Simulation summary

compound	space group	method	volume [Å³/atom]	measured
Te₄O₄SeS₃	Cm, No. 8	MACE-MPA-0+D3(BJ) (machine-learned potential)	20.3	-
FrCdI₃	C2/m, No. 12	r2SCAN+rVV10	46.2	-
ordered Zr₀.₅Ti₀.₅O₂	Pmn2₁, No. 31	rigid-ion Morse (force field)	12.5	-
HfZrTiSe6	Cm	HSE06+D3	24.6	-
TiV₂Mn	Immm, No. 71	r²SCAN	13.2	-
Cd₅ZnTe₆	P31m, No. 157	MACE-MPA-0 (machine-learned potential)	35.5	-
ordered Mg₀.₅Cd₀.₅Te	C2/m, No. 12	PBEsol	26.5	-
ZrTi5BSb2	Amm2	r²SCAN	17.4	-
Ir4CuNi3	Fmm2	PET-OMat-S (machine-learned potential)	13.0	-
MoVPtWSe₈	P2, No. 3	r2SCAN+rVV10	21.4	-
Zn6S5Se	R3	MACE-MPA-0 (machine-learned potential)	20.8	-
MnFe₃Co₂Si₂	P-4m2, No. 115	PBEsol	10.6	-
FeNb₂O₆	C2/m, No. 12	r2SCAN+rVV10	12.2	FeNb2O6 (Pbcn): volume = 11.43 Å³/atom (diffraction)
LiNaPb₂BrCl₅	P1, No. 1	PBEsol	26.9	-
BaGeAs₂	I-42d, No. 122	r²SCAN	28.5	-
PdAgBr₆	C2/m, No. 12	rev-vdW-DF2	28.3	-
ordered PbS₀.₇₅Te₀.₂₅	Fmmm, No. 69	HSE06	28.5	-
Th₂S₂SeH₂	R-3m, No. 166	r2SCAN+D3(BJ)	20.5	-
Cu₃Al	P3m1, No. 156	EAM (force field)	12.3	-
Ti₄Ru₃Ag	Fmmm, No. 69	PET-OMat-S (machine-learned potential)	15.2	-
ordered Sn₀.₅Si₀.₅O₂	Pmmm, No. 47	PBEsol	10.1	-
Ti₁₂Zn₃Sn	Im-3m, No. 229	r²SCAN	16.5	-
CuBSSe	I2₁2₁2₁, No. 24	PBEsol	15.1	-
La4RhAg3	Pmm2	PBEsol	26.2	-
Mn₂PdPtTe₈	C2/m, No. 12	PET-OMat-S (machine-learned potential)	25.8	-
Ti₇Co₆	R-3m, No. 166	MEAM (force field)	13.3	-
Sr₂In₃GaS₈	P222, No. 16	PET-MAD-S 1.6 (machine-learned potential)	25.7	-
V₂Fe₃Al	P4/mmm, No. 123	r²SCAN	11.6	-
SrRu₂O₆	P-31m, No. 162	PBEsol	13.5	-
V₄CrIr₅	P4/mmm, No. 123	PET-OMat-S (machine-learned potential)	13.8	-
Al₄InGaSe₆	Cm, No. 8	rev-vdW-DF2	25.8	-
Rh₃Ti	Pmmn, No. 59	PBEsol	13.9	Rh3Ti (Pm-3m): volume = 13.96 Å³/atom (diffraction)